{"formula": "InGaAl2N3P", "sg": "Imm2", "xc": "r²SCAN", "formation energy per atom [eV/atom]": -0.66}
{"formula": "NiPt12Re3", "sg": "P4/mmm", "xc": "HSE", "remark": "doubtful", "formation energy per atom [eV/atom]": -0.06}
{"formula": "CF3I", "sg": "Cmce", "case": "external pressure of 0.5 GPa", "xc": "HISS", "average electron effective mass [m_e]": 6.07}
{"formula": "Al2LuLaO6", "sg": "P-3m1", "case": "external pressure of 5 GPa", "xc": "DD-RSH-CAM", "calculated electronic band gap [eV]": 6.59}
{"formula": "Ca2MgRhO6", "sg": "R-3", "case": "-1.2% biaxial strain in the (0001) plane", "xc": "r²SCAN", "remark": "not the ground state", "atomic volume [Å3/atom]": 11.3}
{"formula": "PbF4", "sg": "C2/c", "xc": "vdW-DF-C09", "average electron effective mass [m_e]": 0.35}
{"formula": "MgSc2Fe", "sg": "P4/mmm", "case": "-2% biaxial strain in the (001) plane", "xc": "r²SCAN", "strain perpendicular to the (001) plane [%]": 2.241}
{"formula": "C8H8Br4", "sg": "P21/c", "case": "(001) plane strained biaxially by +2.25%", "expt.": "unstrained C8H8Br4 (P21/c): volume 13.40 Å³/atom (173 K, diffraction)", "xc": "rVV10", "atomic volume [Å3/atom]": 13.3}
{"formula": "Mo2CrRuN4", "sg": "P-3m1", "case": "P-3m1 order with 18% unlike pairs", "xc": "PET-OMat-S (machine-learned potential)", "atomic volume [Å3/atom]": 9.7}
{"formula": "FePbIn2Cl6", "sg": "R-3", "case": "uniaxial [11-20] strain of -0.8%", "xc": "PBEsol+DMFT", "largest paramagnetic-state d-shell local moment at long times [Bohr magnetons]": 3.834, "highest instantaneous on-site magnetic moment of the d electrons [Bohr magnetons]": 3.857}
{"formula": "C4H7N3S2", "sg": "P21/c", "xc": "r2SCAN+rVV10", "remark": "doubtful: the cells may differ in a second way, such as a distortion that only some of them made, so their differences needn't come from the stated change", "average electron effective mass [m_e]": 0.76}
{"formula": "Cl", "sg": "Cmce", "xc": "DD-PBE0", "calculated smallest direct gap [eV]": 4.820}